Computed values

Q: What does MACE-MPA-0 (machine-learned potential) give for cubic magnesium aluminium oxide (Fd-3m) (fixed MgRh2O4 cell)?
A: The Hill shear modulus is 70.45 GPa, the Hill Young's modulus E_H is 165.1 GPa, the elastic stiffness c11 is 132.7 GPa, the elastic stiffness c12 is 59.23 GPa and the elastic stiffness c44 is 108.8 GPa.
In experiments on unstrained MgAl2O4 (Fd-3m), the Young's modulus is 260 GPa (ceramic). In experiments on unstrained MgAl2O4 (cubic spinel, Fd-3m), the C12 is 152.6 GPa (single crystal, 300 K, Brillouin light scattering). In experiments on unstrained MgAl2O4 (spinel, Fd-3m), the shear modulus is 108.3 GPa (298 K), the C11 is 282.9 GPa (single crystal, 298 K, adiabatic, synthetic crystal, ultrasonic pulse-echo-overlap) and the C44 is 158.6 GPa (single crystal).